Simulation summary

Task: estimate the r²SCAN result for AgBC4N4 (space group P-43m) (+2.25% uniaxial strain along [111]).
Answer: unit-cell parameter a 5.747 Å, crystal density 1.950 g cm⁻³, mean nearest-neighbour distance 1.301 Å, minimum first-shell distance around N 1.151 Å, largest N–ligand distance in the first coordination shell 1.151 Å and mean lateral strain ε$_{lat}$ -1.043 %
In the lab, unstrained AgBC4N4 (P-43m) shows a = 5.732 Å (single crystal, single-crystal X-ray diffraction). In the lab, unstrained AgBC4N4 (cubic, P-43m) shows a density of 1.964 g/cm³ (X-ray density).

Task: estimate the HSE06 result for GeNiPd (space group P4/nmm, tetragonal) (ε_[001] = +0.5%, uniaxial).
Answer: average volume per atom 13.4 A^3/atom

Task: estimate the r²SCAN result for Ba$_{2}$S$_{3}$Sr (space group P-3m1, trigonal).
Answer: crystal density 4.062 g cm⁻³, mean nearest-neighbour distance 3.131 Å, unit-cell parameter a 4.449 Å, lattice parameter c 10.93 Å and average distance from the S site to its 6 nearest neighbors 3.150 Å

Task: estimate the PBEsol result for AsGaInSb (space group R3m, rhombohedral) (remark: without LO-TO splitting).
Answer: highest optical phonon frequency at Γ 243 cm-1

Task: estimate the r²SCAN result for LiYSeTe (space group R3m).
Answer: formation enthalpy -1.75 eV/atom

Q: What does r²SCAN give for As$_{4}$CdGe$_{2}$Mg (space group I-4, tetragonal)?
A: The effective mass of electrons is 0.06 m0.

Task: estimate the PET-OMAD-S (machine-learned potential) result for Ba$_{2}$CaSi$_{6}$ (space group R-3, rhombohedral).
Answer: isotropic shear modulus μ (Hill approximation) 34.31 GPa, Young's modulus E in the Hill approximation 85.27 GPa, maximum zone-centre phonon frequency ω$_{max}$ of the modelled cell 418.2 cm-1, alloy formation enthalpy from the P-3m1 parent compounds BaSi$_{2}$ and CaSi$_{2}$ 10.17 meV atom⁻¹, Poisson's ratio (Hill) 0.243 and polycrystalline longitudinal elastic wave velocity v$_{l}$ 5.154 km/s

Task: estimate the HSEsol result for AuPd$_{4}$ (space group I4/mmm, tetragonal) (remark: without LO-TO splitting).
Answer: highest optical phonon frequency at Γ 210 cm-1